Computed values

compound, symmetry, case, lab value, theory, remark, result
Al2 As2 Ga1 P1, I-4m2, +2.4% biaxial strain in the (001) plane, -, DFT (r2SCAN), -, V/N 22.5 A^3/atom
wurtzite CdTe, P63mc, +4.5% shear strain between [11-20] and [1-100], -, bond-order (force field), -, lowest ω_opt(Γ) (< 0 if imaginary) 45.64 1/cm
geikielite (magnesium titanate), -, -, band gap 3.7 eV (geikielite), hybrid DFT (HSE06), -, computed minimum direct energy gap 5.328 eV
Hg2 In3 Na3 Te8, P-4, -, -, SevenNet-l3i5 (machine-learned potential), -, heat of formation -0.49 eV per atom
beta-gallium oxide, C2/m, -, "volume 10.44 Å³/atom (273 K, diffraction)", GFN1-xTB (tight binding), -, V/N 11.2 A^3/atom
Au2InGaO4, Pmma, -, -, PET-OMat-S (machine-learned potential), without LO-TO splitting, highest phonon wavenumber at q = 0 (without LO–TO splitting) 637 1/cm
TiAlAg2, Cmcm, -, -, EAM (force field), doubtful: it relaxed to a cell whose proportions differ from the given one's by over 8%, G_H 27.37 GPa; aggregate Young's modulus Y (VRH) 75.39 GPa; highest phonon frequency at q = 0 for the cell used in the calculation 265.1 1/cm; mixing enthalpy with respect to P63/mmc TiAg3 and P63/mmc TiAl3 -20.93 meV per atom; Poisson's ratio (Voigt–Reuss–Hill average) 0.377; polycrystalline P-wave velocity 4.477 km/s
Ba2 Br6 In1 K1, R3, -, -, r2SCAN+SOC, -, V/N 42.7 A^3/atom
Al2 Ga2 P3 Sb1, R3m, +4.5% shear strain between [0001] and [1-100], -, hybrid DFT (HSE06), -, lowest ω_opt(Γ) (< 0 if imaginary) 51.41 1/cm
Ag1 K3 Te1, P6_3/m, -, -, SevenNet-l3i5 (machine-learned potential), -, elastic stiffness coefficient c11 16.90 GPa; elastic stiffness coefficient c12 22.81 GPa; elastic stiffness coefficient c13 10.41 GPa; elastic stiffness coefficient c33 46.57 GPa; elastic stiffness coefficient c44 5.28 GPa
Ni3 Rh2, I4/mmm, -, -, WC, doubtful: it includes the strain energy of another functional's geometry, heat of formation 0.07 eV per atom
H6 Mn1 Na3, R-3, -, -, hybrid DFT (HSE06), -, computed band gap 2.51 eV
Au1 Sr2, Fm-3m, -, -, MS2, doubtful: it includes the strain energy of another functional's geometry, heat of formation -0.42 eV per atom
Ga1 Mg1 Ru1, Cmcm, -, -, DFT-PBEsol, without LO-TO splitting, highest phonon wavenumber at q = 0 (without LO–TO splitting) 353 1/cm
Ag2 Au1 Zn1, I4/mmm, -, -, TM, -, density of states N(E) averaged over approximately E_F ± 0.2 eV 0.274 states/eV per atom; Fermi-surface average of v_F 12.73 10⁵ m/s
Mo1 Ru1 Ta1 Ti1, P4mm, -, -, hybrid DFT (HSE06), -, density of states N(E) averaged over approximately E_F ± 0.2 eV 0.586 states/eV per atom; Fermi-surface average of v_F 4.618 10⁵ m/s
Ge5 Pb1 Sn2, R3m, -, -, optB88-vdW, -, heat of formation 0.13 eV per atom
Al2 As1 In3 Sb4, R3m, +1% biaxial strain in the (10-10) plane, -, DFT-PBEsol, -, strain perpendicular to the (10-10) plane -0.798 %
Bi3 Fe2 Ni2 Sb1 Zr4, C2, -, -, hybrid DFT (HSE06), -, length of lattice vector a 13.70 angstrom; unit cell dimension b 6.149 angstrom; lattice parameter c 6.147 angstrom; density 9.612 g/cc; average nearest-neighbor distance ⟨d_NN⟩ 2.613 angstrom; lattice parameter β (conventional cell) 116.4 °
Ir1 Mn1 Ni1 V1, Pmmm, +1% uniaxial strain along [100], -, WC, doubtful, density of states N(E) averaged over approximately E_F ± 0.2 eV 0.946 states/eV per atom; Fermi-surface average of v_F 2.909 10⁵ m/s; electron spin polarization in an energy window around E_F -1.35 %; maximum spin magnetic moment on a single atom 2.458 μ_B
Ba2 P1, Pnnm, -, -, HSE12s, -, V/N 46.2 A^3/atom
Cr1 H6 Mg1, R-3, -, -, hybrid DFT (HSE06), doubtful: it includes the strain energy of another functional's geometry, heat of formation 0.28 eV per atom
TaCo2B2, I4/mmm, -2.25% biaxial strain in the (110) plane, -, TASK, -, density of states N(E) averaged over approximately E_F ± 0.2 eV 0.431 states/eV per atom
Hf3GeO8, C2/m, on the lattice of Ti3GeO8, -, revTPSS, "doubtful: the cells may differ in a second way, such as a distortion that only some of them made, so their differences needn't come from the stated change", computed minimum direct energy gap 3.516 eV
Ba1 Br1 Pb3 Sb1 Se2, Immm, -, -, hybrid DFT (HSE06), -, heat of formation -0.82 eV per atom
L12 Ni3Fe, -, +1.2% biaxial strain in the (001) plane, -, EAM (force field), -, lowest ω_opt(Γ) (< 0 if imaginary) 193.0 1/cm
Hf1 Mg1 N2, R-3m, -, -, PET-MAD-S 1.6 (machine-learned potential), -, V/N 11.2 A^3/atom
Ta2SiC, P63/mmc, -, -, DFT (r2SCAN), -, V/N 13.7 A^3/atom
Cr4 Ta1 Ti1, F-43m, -, -, hybrid DFT (HSE06), -, Poisson's ratio (Voigt–Reuss–Hill average) 0.348; polycrystalline P-wave velocity 6.354 km/s; transverse sound velocity v_t of the polycrystalline aggregate 3.064 km/s; Debye temperature from elastic wave velocities 434.0 K
2H-NbSe2, P63/mmc, +3% shear strain between [1-100] and [0001], -, rVV10, without LO-TO splitting, highest phonon wavenumber at q = 0 (without LO–TO splitting) 281 1/cm
CaAl2C2, P-3m1, -, -, DFT-PBEsol, -, bulk modulus K 131 GPa
As2 Ga3 In3 P2 Sb2, Cm, -, -, HSE12, -, hole conductivity effective mass (directional harmonic mean) 0.163 m_e; mixing enthalpy with respect to Cm In3Ga3Sb2P4 and Cm In3Ga3Sb2As4 -2.532 meV per atom